## ordered Mg0.5Cd0.25Zn0.25S in C2/m
DFT-r2SCAN results
atomic volume: 18 A^3/atom

## calcium chloride (CaCl2) in Fm-3m
SevenNet-l3i5 (machine-learned potential) results
atomic volume: 26 A^3/atom
experimental value: CaCl2 (Pnnm): volume 28.09 Å³/atom (diffraction)

## ideal beta-cristobalite germanium dioxide
DFT (LDA) results
atomic volume: 21 A^3/atom
experimental value: GeO2 (P42/mnm): volume 9.22 Å³/atom (diffraction)

## ordered AgGa0.5Al0.5O2 in P-3m1
MACE-MPA-0 (machine-learned potential) results
atomic volume: 12 A^3/atom

## CaLaBi in Cmm2, 2:2 superlattice
PET-OMAD-S (machine-learned potential) results
atomic volume: 33 A^3/atom

## AlGaPSb in Pm, 2 + 2 superlattice
PET-OMat-S (machine-learned potential) results
atomic volume: 25 A^3/atom

## Co2Sb2PS in Pm
DFT-PBEsol results
atomic volume: 16 A^3/atom

## TiMoSe2S2 in P-6m2, 2:2 superlattice
GFN1-xTB (tight binding) results
remark: doubtful: it relaxed to a cell whose proportions differ from the given one's by over 8%
atomic volume: 19 A^3/atom

## ordered Zr0.5Ti0.5Se2 in P-3m1, 1:1 superlattice
PBE+D3(BJ) results
atomic volume: 22 A^3/atom
experimental value: Zr0.5Ti0.5Se2 (P2/m): volume 23.13 Å³/atom (diffraction)

## BTaO4 in I41/amd
DFT-PBEsol results
atomic volume: 9 A^3/atom
experimental value: volume 8.82 Å³/atom (diffraction)

## In2GaP3 in P3m1
MACE-MPA-0 (machine-learned potential) results
atomic volume: 25 A^3/atom

## ordered In0.25Ga0.25Al0.5N in P3m1, 3:3 superlattice
PET-OMAD-S+D3(BJ) (machine-learned potential) results
atomic volume: 12 A^3/atom

## NbMoSe2S2 in P-6m2, 2 + 2 superlattice
PBE+D3(BJ) results
atomic volume: 19 A^3/atom

## CrMoNi6 in P21/m, 2 + 2 superlattice
MACE-MPA-0 (machine-learned potential) results
remark: not the ground state
atomic volume: 12 A^3/atom

## 1T-titanium diselenide
PBE+D3(BJ) results
atomic volume: 20 A^3/atom
experimental value: volume 21.60 Å³/atom (diffraction)

## ordered CdS0.5Te0.25Se0.25 in Pm, 1:1 superlattice
Stillinger-Weber (force field) results
atomic volume: 28 A^3/atom

## MnFeCoNi in Pmmm, 2:2 superlattice
PET-OMat-S (machine-learned potential) results
atomic volume: 11 A^3/atom

## ordered Sc0.5Ga0.5N in P4/mmm
SevenNet-0 (machine-learned potential) results
atomic volume: 11 A^3/atom

## SnPbZrRuO6 in R3m, 1:1 superlattice
MACE-MPA-0 (machine-learned potential) results
atomic volume: 14 A^3/atom

## PdPtNi2Zn4 in Pmmm, 1:1 superlattice
DFT-PBEsol results
atomic volume: 13 A^3/atom

## InAl2As2P in P3m1
DFT-r2SCAN results
atomic volume: 24 A^3/atom

## ZrNbCN in P4/nmm, 2:2 superlattice
DFT-PBEsol results
atomic volume: 11 A^3/atom

## HfTiTa2Nb2C6 in P3m1, 1 + 1 superlattice
PET-OMat-S (machine-learned potential) results
atomic volume: 11 A^3/atom

## Cs2CdPbBr3Cl3 in R-3m, 2 + 2 superlattice
PET-OMAD-S (machine-learned potential) results
atomic volume: 34 A^3/atom

## TiMoSiGe in P-6m2, 2:2 superlattice
DFT-PBE results
atomic volume: 16 A^3/atom

## LaThAg4 in P6/mmm, 1:1 superlattice
DFT-PBEsol results
atomic volume: 23 A^3/atom

## ordered Hf0.5Zr0.5Br1.5Cl1.5 in P31m, 1:1 superlattice
PBE+D3(BJ) results
remark: doubtful
atomic volume: 29 A^3/atom

## Mo2As2O in R-3m
DFT (LDA) results
atomic volume: 19 A^3/atom

## KLiNb2O6 in R3
SevenNet-l3i5 (machine-learned potential) results
atomic volume: 13 A^3/atom

## SrNaHg2 in Fm-3m
DFT-PBE results
atomic volume: 30 A^3/atom

## La6LuSc in Pmm2, 3:3 superlattice
MACE-MPA-0 (machine-learned potential) results
atomic volume: 34 A^3/atom

## cubic perovskite potassium tin iodide in Pm-3m
DFT-PBE results
atomic volume: 49 A^3/atom